Simulation summary

Q: What does vdW-DF3-opt2 give for GeHfTe$_{4}$ [Cmc2$_{1}$, orthorhombic]?
A: The volume is 29.1 Å³/atom.
In experiments on GeHfTe4 (Cmc21), the volume is 29.03 Å³/atom (290 K, diffraction).

Task: estimate the HSE result for CoCs$_{2}$O$_{4}$Si [Cmc2$_{1}$, orthorhombic].
Answer: volume 18.9 Å³/atom
Measurements on it find a volume of 18.46 Å³/atom (diffraction).

Task: estimate the r²SCAN result for W$_{31}$Zr [Fm$\bar{3}$m, cubic].
Answer: volume 16.0 Å³/atom

Q: What does HSE give for 1:2 ordered perovskite Ba$_{3}$MgO$_{9}$Ta$_{2}$?
A: The volume is 13.7 Å³/atom.
In experiments on it, the volume is 13.65 Å³/atom (diffraction).

Task: estimate the vdW-DF-cx result for Hf$_{3}$Se$_{5}$ [P31m, trigonal].
Answer: volume 26.2 Å³/atom

Q: What does r²SCAN give for Ba$_{3}$Er$_{2}$O$_{5}$Te [P4/mmm, tetragonal]?
A: The volume is 20.7 Å³/atom.

Task: estimate the r²SCAN+rVV10 result for Ba7YO8 [Fm-3m].
Answer: volume 19.7 Å³/atom

Task: estimate the r²SCAN+rVV10 result for BaKPSe$_{4}$ [Pnma, orthorhombic].
Answer: volume 30.9 Å³/atom
As measured, it has a volume of 30.97 Å³/atom (diffraction).

Q: What does r²SCAN+rVV10 give for As$_{3}$Ga$_{5}$Te$_{3}$ [Pc, monoclinic]?
A: The volume is 26.1 Å³/atom.

Q: What does r²SCAN+rVV10 give for As$_{2}$Se$_{2}$Te [P2$_{1}$/c, monoclinic]?
A: The volume is 27.6 Å³/atom.

Q: What does r²SCAN give for BaFe$_{4}$O$_{7}$ [P6$_{3}$/m, hexagonal]?
A: The volume is 13.1 Å³/atom.
Experiment gives BaFe4O7 (P63/m) a volume of 13.27 Å³/atom (diffraction).

Task: estimate the r²SCAN result for AuInNb$_{6}$ [Pm$\bar{3}$, cubic].
Answer: volume 18.2 Å³/atom